Simulation summary

When mohite (Cu2SnS3) (biaxial ε∥ = -1%, (001) plane) is calculated with PW91, the volume is 20.6 Å3/atom. As measured, unstrained Cu2SnS3 (Cc) has a volume of 20.06 Å³/atom (293 K, diffraction).

We ran r2SCAN+rVV10 on Ba2 Co1 O6 W1 (space group Fm-3m, #225) (biaxial ε∥ = -1.5%, (001) plane) and found that its net magnetization is 0.30 μB/atom. Experiment gives unstrained Ba2 Co1 O6 W1 (Fm-3m) a saturation moment per atom of 0.21 μB (in a saturating field, 1.6 K, pulsed-field magnetization).

We ran GGA-PBE on SnSiO4 (space group I-4m2) and found that its harmonic average of the effective mass of holes over crystal directions is 2.815 m_0, its G_VRH is 66.98 GPa, its VRH Young's modulus is 176.4 GPa, its second-order elastic constant C11 is 242.6 GPa and its second-order elastic constant C12 is 99.79 GPa.

When C2 Ge1 Si2 Sn1 (space group Cm, #8) (under uniaxial strain of -3% in the [001] direction) is calculated with GGA-PBEsol, the lattice parameter a is 11.44 Å, the b lattice parameter is 3.486 Å, the lattice parameter c is 4.911 Å, the calculated density is 5.036 g/cm³, the average nearest-neighbour interatomic distance is 2.013 Å and the minimum distance from Si to its nearest neighbors is 1.882 Å.

When Ge5 Si1 Sn2 (space group Ama2, #40) is calculated with GGA-PBEsol, the volume is 25.2 Å3/atom.

We ran PET-OMat-S (machine-learned potential) on Cr2 O4 Zn1 (space group I41/amd, #141) (remark: doubtful; without LO-TO splitting) and found that its highest optical phonon frequency at Γ is 647 cm^-1. In experiments on Cr2 O4 Zn1 (cubic spinel, Fd-3m), the highest zone-centre phonon is 692 cm⁻¹ (single crystal, Raman scattering).

When HgZnSTe (space group P3m1) is calculated with Stillinger-Weber (force field), the second-order elastic constant C44 is 20.53 GPa.

When PbSrTi2O6 (space group P4/mmm) (on the lattice of BaSrTi2O6) is calculated with PBE+U, the computed E_gap is 2.13 eV. Experiment gives Pb0.5Sr0.5TiO3 (alloy) an optical gap of 3.55 eV (film).

When Au1 Bi1 Cu1 Sn1 (space group P3m1, #156) (biaxial ε∥ = -1%, (11-20) plane) is calculated with SevenNet-l3i5 (machine-learned potential), the strain energy is 0.977 meV atom⁻¹ and the average in-plane stress (tensile positive) is -0.687 GPa.

When MgCdZnO3 (space group Cm) (+3% biaxial strain in the (001) plane) is calculated with GGA-PBE, the lattice parameter a is 12.64 Å, the b lattice parameter is 3.494 Å, the lattice parameter c is 7.916 Å, the calculated density is 4.914 g/cm³, the average nearest-neighbour interatomic distance is 2.045 Å and the minimum distance from Zn to its nearest neighbors is 1.995 Å.

When V2PtNiSi4 (space group Pm) is calculated with GGA-PBE, the formation energy per atom is -0.40 eV/atom.

When Ca2HfSnO6 (space group I4mm) (at 6 GPa) is calculated with DFT-LDA, the volume is 12.7 Å3/atom.

When Hf2NbTiO8 (space group P-42m) is calculated with GGA-PBE (remark: doubtful: the run may have ended in a false, metastable or unconverged electronic or spin state), the formation energy per atom is -3.08 eV/atom.

We ran PBE0@PBE on O2 Si1 (space group P1, #1) (biaxially strained by -3.6% in the (001) plane, cell otherwise fixed) and found that its computed E_gap is 8.37 eV. Measurements on unstrained O2 Si1 (quartz, P3121) find a band gap of 9.0 eV (approximate).

We ran GGA-PBE on a sheet of BiSb5Se3Te6 and found that its VBM depth below vacuum is 4.97 eV.

We ran GGA-PBE on HfZrN2 (space group P4/nmm) (-2% biaxial strain in the (001) plane) and found that its mean density of states in a window of roughly ±0.2 eV centred on EF is 0.304 states/eV per atom and its average in-plane stress (tensile positive) is -14.27 GPa.